MgTe$_3$ (P$\bar{4}$2$_1$m), -3% biaxial strain in the (001) plane
functional: PBEsol
remark: without LO-TO splitting
maximum zone-center phonon frequency (no LO-TO splitting): 264 cm^-1

Ba$_2$Hf$_2$P$_3$Cl$_3$ (P$\bar{6}$m2)
functional: PET-OMAD-S (machine-learned potential)
remark: without LO-TO splitting
maximum zone-center phonon frequency (no LO-TO splitting): 315 cm^-1

Zn2STe (R3m)
functional: PET-OMat-S (machine-learned potential)
remark: without LO-TO splitting
maximum zone-center phonon frequency (no LO-TO splitting): 276 cm^-1

ordered HgS$_{0.5}$Se$_{0.5}$ (P$\bar{4}$m2), +1% uniaxial strain along [001]
functional: PET-MAD-S 1.6 (machine-learned potential)
remark: without LO-TO splitting
maximum zone-center phonon frequency (no LO-TO splitting): 218 cm^-1

Al$_3$PAs$_2$ (P3m1)
functional: GFN1-xTB (tight binding)
remark: without LO-TO splitting
maximum zone-center phonon frequency (no LO-TO splitting): 408 cm^-1

AlZn (P4/mmm)
functional: r2SCAN
remark: without LO-TO splitting
maximum zone-center phonon frequency (no LO-TO splitting): 198 cm^-1

AuCuAl$_2$ (P$\bar{3}$m1)
functional: PET-OMAD-S (machine-learned potential)
remark: without LO-TO splitting
maximum zone-center phonon frequency (no LO-TO splitting): 268 cm^-1

RuCo (C2/m)
functional: MACE-MPA-0 (machine-learned potential)
remark: without LO-TO splitting
maximum zone-center phonon frequency (no LO-TO splitting): 222 cm^-1

LaTaO$_4$ (P2/c), -1% uniaxial strain along [001]
functional: PET-OMat-S (machine-learned potential)
remark: without LO-TO splitting
maximum zone-center phonon frequency (no LO-TO splitting): 767 cm^-1
experimental value: unstrained LaTaO4 (P21/c): highest zone-centre phonon = 832 cm⁻¹ (polycrystal, 97.5% dense, infrared reflectivity fit)

Co2PSb (P-6m2)
functional: PET-OMat-S (machine-learned potential)
remark: without LO-TO splitting
maximum zone-center phonon frequency (no LO-TO splitting): 310 cm^-1

ZnSnN$_2$ (R3m)
functional: PET-MAD-S 1.6+D3(BJ) (machine-learned potential)
remark: without LO-TO splitting
maximum zone-center phonon frequency (no LO-TO splitting): 666 cm^-1

PbO, 2D sheet
functional: PBEsol
remark: without LO-TO splitting
maximum zone-center phonon frequency (no LO-TO splitting): 480 cm^-1